DFT results

We ran DFT (r2SCAN) on the (100) surface of Fe2IrRh6 (C2/m) (12.4 Å film) and found that its magnetization M is 0.88 μ_B/atom. We ran hybrid DFT (HSE06) on Co6PdNi (P3m1) (remark: doubtful: the run may have ended in a false, metastable or unconverged electronic or spin state) and found that its magnetization M is 1.56 μ_B/atom. When a Fe5Ni6Ge(0 0 1) slab (Immm) (5.2 Å slab) is calculated with DFT (r2SCAN), the magnetization M is 1.56 μ_B/atom. When a NaMoF6(0 0 1) slab (Fm-3m) (4.2 Å slab) is calculated with r2SCAN+rVV10, the magnetization M is 0.12 μ_B/atom. We ran OFR2 on FrCrSe2 (R-3m) and found that its magnetization M is 0.75 μ_B/atom. We ran r2SCAN+rVV10 on the (0001) surface of Fe4Co3 (R-3m) (11.3 Å film) and found that its magnetization M is 2.43 μ_B/atom. We ran DFT-LDA on V3PtS7Te (R3m) and found that its magnetization M is 0.19 μ_B/atom. When Rh2CoSn (I4/mmm) is calculated with N12, the magnetization M is 0.49 μ_B/atom. As measured, Rh2CoSn (I4/mmm) has a saturation moment per atom of 0.61 μB. We ran HISS on a Mn3Fe3Ni4(1 1 0) slab (P4/mmm) (6.9 Å slab) and found that its magnetization M is 2.45 μ_B/atom. We ran DFT-LDA on Ca2CuAgCoO2S2 (I-4m2) and found that its magnetization M is 0.19 μ_B/atom. We ran hybrid DFT (HSE06) on the (110) surface of MnRhCoGa (F-43m) (8.2 Å film) and found that its magnetization M is 1.41 μ_B/atom. We ran r2SCAN+rVV10 on a Ru5Ir6Co(0 0 1) slab (Immm) (11.3 Å slab) and found that its magnetization M is 0.34 μ_B/atom.